Simulation summary

rhombohedral ordered Mg$_{0.2}$Cd$_{0.8}$Se$_{0.4}$Te$_{0.6}$ (R3m) / PBEsol / calculated bandgap energy: 0.34 eV
rhombohedral Sn$_6$Cu$_3$NiCo$_2$ (R$\bar{3}$), pressure: 12 GPa / PET-OMAD-S (machine-learned potential) / softest optical mode frequency at q = 0 (negative if unstable): 81.18 cm-1
hexagonal AlHf$_2$ (P$\bar{6}$2m) / HSE06 / formation energy from the elements: -0.23 eV/atom
triclinic NbZnLaBaO$_6$ (P1) / RS-DDH / calculated lowest direct band-gap energy E$_{dir}$: 5.236 eV
trigonal W$_3$ZrSe$_7$Te (P3m1) / r2SCAN+D3(BJ) / mean density of states in a window of roughly ±0.4 eV centred on E$_F$: 0.165 states/eV per atom
tetragonal ordered Cs$_{0.5}$Rb$_{1.5}$Se (P$\bar{4}$m2) / rMS-RPBEl / electron effective mass m*: 0.37 m₀
tetragonal ZnSiBi$_2$ (I$\bar{4}$2d) / HSE06 (remark: without LO-TO splitting) / highest-frequency Γ mode without LO–TO splitting: 313 cm-1
monoclinic NbTaSnO$_6$ (Cm), +1% (001) biaxial strain / SevenNet-l3i5 (machine-learned potential) (remark: without LO-TO splitting) / highest-frequency Γ mode without LO–TO splitting: 793 cm-1
tetragonal ordered Sc$_{0.2}$Al$_{0.8}$N (I$\bar{4}$m2) / PBEsol / electron effective mass m*: 0.45 m₀
monoclinic TaSrP$_2$O$_8$ (C2/m) / PBEsol / Θ$_D$ (elastic): 383.6 K
trigonal Nb$_4$TaCN$_4$ (P3m1) / PBEsol / compression modulus: 331 GPa
triclinic TiHf$_2$Se$_4$S$_2$ (P$\bar{1}$) / r2SCAN+D3(BJ) / average volume per atom: 23.3 A^3/atom
monoclinic FeRbSe$_2$ (C2/c) / HSE06 / maximum local spin moment: 3.735 μ_B; vs measured: ordered moment = 2.66 μB (powder, for Fe, neutron diffraction)
rhombohedral TaS$_2$ (R$\bar{3}$m) / rVV10 / mean density of states in a window of roughly ±0.2 eV centred on E$_F$: 0.551 states/eV per atom / ⟨v$_F$⟩: 4.844 10⁵ m/s
triclinic Cs$_2$S$_2$O$_5$ (P1) / HSE06+BSE / binding energy of the lowest zero-momentum exciton: 2.231 eV / lowest optically allowed excitonic transition energy: 3.108 eV / refractive index at 589 nm including excitonic effects: 1.733
Sn2GePb5 (Pm), +4.5% biaxial strain in the (001) plane / PBEsol / softest optical mode frequency at q = 0 (negative if unstable): 15.79 cm-1
rhombohedral BiGaZn$_2$O$_6$ (R3) / rSCAN / calculated lowest direct band-gap energy E$_{dir}$: 0.735 eV
monoclinic InSbS$_3$ (C2/m), +0.5% (100) biaxial strain / LDA / E$_{strained}$ − E$_{unstrained}$: 0.388 meV/atom / mean in-plane normal stress in the tension-positive convention: 0.533 GPa
hexagonal Al$_3$Sc$_4$ (P6/mmm) / TM / mean density of states in a window of roughly ±0.2 eV centred on E$_F$: 1.184 states/eV per atom
AgZn2AlSe4 (I-42m) / PET-OMAD-S (machine-learned potential) / softest optical mode frequency at q = 0 (negative if unstable): 48.01 cm-1 / average lattice thermal conductivity at 300 K: 3.764 W/mK / κ$_L$ perpendicular to c at 300 K: 3.860 W/mK / lattice thermal conductivity κ$_L$ along c at 300 K: 3.570 W/mK / κ$_l$,avg (300 K, no isotope scattering): 3.819 W/mK
monoclinic Zn$_2$CaGe$_2$ (C2/m) / PBEsol / calculated bandgap energy: 0.00 eV
IrCu7 (Fm-3m) / PET-OMat-S (machine-learned potential) (remark: without LO-TO splitting) / highest-frequency Γ mode without LO–TO splitting: 255 cm-1
orthorhombic Sn$_3$Co$_6$Zr$_2$Hf (Immm) / rVV10 (remark: doubtful: it includes the strain energy of another functional's geometry) / formation energy from the elements: -0.36 eV/atom
monoclinic Zn$_2$Pb$_3$Se$_2$Te$_3$ (Cm) / MACE-MPA-0 (machine-learned potential) / Θ$_D$ (elastic): 110.4 K